First-principles data

Formula	Space group	observed	Method	Maximum site-projected spin moment [μ_B]
UPt2Si2	Fmmm	UPt2Si2 (tetragonal CaBe2Ge2-type, P4/nmm): ordered moment = 1.93 μB (single crystal, for U, 2.3 K, unpolarized neutron diffraction)	BEEF-vdW	2.262
KH3Cu2S2O10	C2/m	-	r2SCAN meta-GGA	0.726